compound; symmetry; case; expt.; functional; remark; result
MoNbS4 (molybdenum niobium sulfide); #187; biaxially strained by -1.2% in the (0001) plane; -; GFN1-xTB (tight binding); -; density of states within about 0.4 eV of the Fermi level 0.463 states/eV per atom
zeta′-Au5Sn; -; -; -; DFT (LDA); doubtful; density of states within about 0.4 eV of the Fermi level 0.266 states/eV per atom
intermetallic V3Co; #223; Ni_Co defect, substitution level 1/8; -; PET-OMat-S (machine-learned potential); -; substitution energy 0.07 eV
(100)-oriented intermetallic PtPb4 surface; #125; film thickness 13.4 Å; -; PET-OMat-S (machine-learned potential); -; surface energy 0.52 J/m²
HfTi2NiSi4; Pm; Mn substituting for Ti (8-fold site), 25% Mn; -; DFT-r2SCAN; -; "density of states within about 0.4 eV of the Fermi level 0.514 states/eV per atom; spin polarisation near the Fermi level 0.21 %; net spin moment of the cell 2.45 μB; largest spin moment on one atom 3.044 μB"
(100)-oriented dinickel germanide surface; #62; film thickness 5.2 Å; -; DFT-PBE; -; surface energy 1.18 J/m²
NaLi3Cl4; Pm-3m; -; -; PET-MAD-S 1.6+D3(BJ) (machine-learned potential); -; volume 17.8 Å³ per atom
(110)-oriented tetragonal chromium monoboride surface; -; film thickness 4.1 Å; CrB (Cmcm): work function 3 eV (thermionic emission); revPBE; doubtful; work function 4.93 eV
ZrPI; P3m1; -; -; PET-OMat-S+D3(BJ) (machine-learned potential); -; lowest optical phonon at the zone centre (negative if imaginary) 92.02 cm⁻¹
gamma-tungstia; -; v_O^0 defect (site 2 of 6), simulation box of 32 atoms; -; DFT (LDA); doubtful; "net spin moment of the cell 0.277 μB; largest spin moment on one atom 0.057 μB"
(100)-oriented intermetallic Ir3Rh surface; #139; film thickness 5.7 Å; -; DFT-PBE; -; work function 5.30 eV
α-SnO; P4/nmm; sheet, 4 layers; SnO (P4/nmm): electron affinity 3.8 eV (printed film about 4 nm thick, UPS); PBE+D3; -; electron affinity 3.94 eV
Cd2ZnTe3 (cadmium zinc telluride); #44; -; -; PET-MAD-S 1.6+D3(BJ) (machine-learned potential); -; volume 32.2 Å³ per atom
ScHfRu2; P4/mmm; -; -; DFT-PBE; -; lowest optical phonon at the zone centre (negative if imaginary) 111.2 cm⁻¹
KRbCrF6 (potassium rubidium chromium fluoride); #216; -; -; revPBE; doubtful: it includes the strain energy of another functional's geometry; energy of mixing from Rb2CrF6 and K2CrF6 in the Fm-3m structure 2.073 meV/atom
MgZn3O4 (magnesium zinc oxide); #156; (11-20) face, film thickness 4.9 Å; MgZn3O4 (alloy, P63mc): band gap 3.83 eV (film, optical absorption); HSE06@PBE; -; computed band gap 3.57 eV
Lu2CdS4 (lutetium cadmium sulfide); #141; -; -; DFT-PBE; -; "lattice constant a 7.860 Å; lattice constant c 11.11 Å"
gallium monophosphide; -; -; formation enthalpy -24 kcal/mol (298 K); DFT-PBE; -; energy of formation -0.41 eV per atom
(010)-oriented PdSeS surface; #29; film thickness 5.7 Å; -; DFT-PBEsol; -; ionization potential 5.30 eV
Hf3VN4 (hafnium vanadium nitride); #65; -; -; DFT-HSE06; -; computed band gap 0.00 eV
MgZnCl4 (magnesium zinc chloride); #12; -; -; PET-OMat-S+D3(BJ) (machine-learned potential); -; volume 21.6 Å³ per atom
B1 caesium iodide; -; -; CsI (Pm-3m): band gap 6.2 eV; DFT-PBEsol; -; computed smallest direct gap 3.893 eV
ScTaO4; Pnc2; La substituting for Sc, 1 in 4; -; HSE03; -; "computed widest gap near the Fermi level 4.703 eV; computed gap between filled and empty levels 4.703 eV"
(001)-oriented rock-salt potassium fluoride surface; -; film thickness 16.3 Å; bulk KF (rock salt, Fm-3m): band gap 10.8 eV (mostly low-temperature values); HSE06@PBE; -; computed band gap 7.11 eV
GaAl3N4 (gallium aluminum nitride); #215; O_N defect, substitution level 1/16; -; DFT-PBEsol; doubtful; "net spin moment of the cell 0.176 μB; largest spin moment on one atom 0.014 μB"
(010)-oriented orthorhombic magnesium germanium nitride surface; -; film thickness 6.7 Å; -; DFT-PBE; -; ionization potential 5.42 eV
RuPtNi4Si6; I-42m; -; -; WC; doubtful: it includes the strain energy of another functional's geometry; energy of formation -0.31 eV per atom
ZrSnS2Se2; #6; sheet, thickness 1 layer; -; DFT-r2SCAN; -; density of states within about 0.2 eV of the Fermi level 0.147 states/eV per atom
Si2GeSn; P3m1; neutral Sn vacancy, 36-atom cell, from the pure elements; -; DFT-r2SCAN; -; defect formation energy 2.96 eV
Al10Ga2C3; C2; -; -; PBE+D3; doubtful: it includes the strain energy of another functional's geometry; energy of mixing from Ga4C and Al4C in the R-3m structure -48.95 meV/atom
NbWSSe3; P3m1; As substituting for Se (site 3 of 6), 4.17% As; -; r2SCAN+rVV10; -; "lattice constant a 3.353 Å; lattice constant c 25.62 Å; mean distance from the doped site to its 3 nearest neighbours 2.535 Å; change in volume per atom 0.007 %"
(110)-oriented α-tungsten monoboride surface; -; film thickness 4.4 Å; -; DFT-PBEsol; -; work function 4.77 eV